Calculated properties

| compound | space group | case | method | remark | result | measured |
|---|---|---|---|---|---|---|
| hexagonal BaPdO₃ | P6₃mc, hexagonal | - | r2SCAN | - | formation energy -1.65 eV per atom | - |
| orthorhombic TiNb₂Al₉ | Fmmm, orthorhombic | pressure: 10 GPa | PBEsol | without LO-TO splitting | highest zone-center phonon frequency 422 cm⁻¹ | - |
| cubic Zr₂C | Fd-3m, cubic | at the lattice parameters of Ti₂C | PBEsol | - | electron-phonon coupling constant λ 0.309; electrons' mean free path at 300 K 6.927 nm | - |
| monoclinic Al₄PAs₃ | C2/m, monoclinic | - | GFN1-xTB (tight binding) | - | volume 16.6 Å³ per atom | - |
| triclinic KHS | P1, triclinic | - | HISS | - | volume 21.5 Å³ per atom | - |
| rhombohedral Ga₅NP₄ | R3m, rhombohedral | - | HSE06 | - | formation energy -0.36 eV per atom | - |
| ScCoIr2B2 | Cccm | -2% biaxial strain in the (010) plane | r2SCAN | - | volume 11.7 Å³ per atom | - |
| tetragonal BSi₂As | I-42d, tetragonal | - | HSE06 | - | formation energy -0.10 eV per atom | - |
| monoclinic Cu₃Ni₂ | C2/m, monoclinic | at the lattice parameters of Mo₃Ni₂ | TM | - | density of states within about 0.2 eV of the Fermi level 1.053 states/eV per atom | - |
| tetragonal TaNbWMo | I4/mmm, tetragonal | biaxially strained by -1.5% in the (001) plane | r2SCAN | - | density of states within about 0.2 eV of the Fermi level 0.595 states/eV per atom; energy relative to the unstrained cell 9.913 meV/atom; mean in-plane stress, positive in tension -6.375 GPa | - |
| tetragonal HfThI₈ | I-4m2, tetragonal | - | HSE06 | - | calculated smallest direct gap 2.426 eV | - |
| tetragonal Nb₂Co | I4/mcm, tetragonal | biaxially strained by -3% in the (110) plane | HSE06 | - | density of states within about 0.2 eV of the Fermi level 0.584 states/eV per atom; energy relative to the unstrained cell 19.23 meV/atom; mean in-plane stress, positive in tension -7.417 GPa | - |
| α-rhombohedral B | - | [11-20] axis strained uniaxially by +0.75% | HSE06 | - | calculated smallest direct gap 2.603 eV | B (amorphous): smallest direct gap 1.38 eV (film, from spectral dependence of imaginary permittivity, optical constants) |
| tetragonal Rb₂CdF₂I₂ | I4/mmm, tetragonal | - | r2SCAN | without LO-TO splitting | highest zone-center phonon frequency 197 cm⁻¹ | - |
| tetragonal KRbH₂I₄ | I422, tetragonal | - | r2SCAN | - | volume 36.7 Å³ per atom | - |
| orthorhombic Cr₂InGaO₈ | Imm2, orthorhombic | at the lattice parameters of Mo₂InGaO₈ | SevenNet-l3i5 (machine-learned potential) | without LO-TO splitting | highest zone-center phonon frequency 590 cm⁻¹ | - |
| 3R-AgGaO₂ | - | +4.5% shear deformation between [11-20] and [0001] | r2SCAN | - | energy relative to the unstrained cell 1.026 meV/atom; shear stress 0.616 GPa | - |
| monoclinic Li₃PTeSe₃ | Cm, monoclinic | - | MVS | - | mean electron effective mass 1.12 electron masses | - |
| Be2PN3 | Cmc21 | - | vdW-DF3-opt2 | - | hole mass (harmonic mean over directions) 0.987 m_e | - |
| rhombohedral Hf₂GaC | R-3m, rhombohedral | uniaxial strain ∥ [11-20]: +1.5%, transverse dimensions constant | HSE06 | - | calculated band gap 0.00 eV | - |
| tetragonal Y₂IrSi₂ | P4/mbm, tetragonal | - | PBEsol | - | formation energy -1.01 eV per atom | - |
| monoclinic NiAl₅ | C2/m, monoclinic | - | PBEsol | - | density of states within about 0.2 eV of the Fermi level 0.395 states/eV per atom; shear modulus (Hill average) 45.41 GPa; Young's modulus (Hill average) 119.4 GPa; Poisson's ratio (Hill average) 0.315; longitudinal speed of sound in a polycrystal 6.765 km/s; transverse speed of sound in a polycrystal 3.518 km/s | - |
| AgZr3 | I4/mmm | on the lattice of MgZr3 | HSE06 | without LO-TO splitting | highest zone-center phonon frequency 174 cm⁻¹ | - |
| CuAl3P2Se2 | P-4m2 | - | PBEsol | - | elastic constant C13 63.82 GPa; elastic constant C33 109.6 GPa; elastic constant C44 45.72 GPa; Poisson's ratio (Hill average) 0.306; longitudinal speed of sound in a polycrystal 5.939 km/s; transverse speed of sound in a polycrystal 3.140 km/s | - |
| triclinic CsKSb₂STe₂Se | P1, triclinic | - | TPSS | doubtful: it includes the strain energy of another functional's geometry | energy of mixing from K2Sb2STe2Se and Cs2Sb2STe2Se in the P1 structure -3.093 meV/atom | - |
| tetragonal TiPd₇ | I4/mmm, tetragonal | - | PET-OMAD-S (machine-learned potential) | - | volume 14.5 Å³ per atom | - |
| rhombohedral LaYSeS | R3m, rhombohedral | - | HSE06 | - | density of states within about 0.2 eV of the Fermi level 0.321 states/eV per atom; mean Fermi velocity 5.560 10⁵ m/s | - |
| Y3SbS2 | Immm | - | HSEsol | - | calculated band gap 0.00 eV | - |
| monoclinic MgHgZnCdTe₄ | Cm, monoclinic | - | r2SCAN | - | lowest optical phonon at the zone centre (negative if imaginary) 23.89 cm⁻¹ | - |
| trigonal Re₂MoS₅Te | P3m1, trigonal | - | LDA | doubtful: it includes the strain energy of another functional's geometry | formation energy -0.51 eV per atom | - |
| monoclinic SrCaLi₂HfSe₅ | Cm, monoclinic | - | rev-vdW-DF2 | doubtful: it includes the strain energy of another functional's geometry | formation energy -1.62 eV per atom | - |
| monoclinic NiGa₂S₄ | C2/m, monoclinic | uniaxial strain ∥ [010]: -4.5%, transverse dimensions constant | PBE0 | - | calculated band gap 2.54 eV | unstrained NiGa2S4 (trigonal layered, P-3m1): optical gap 1.5 eV (single crystal, reflectance with Kramers-Kronig analysis) |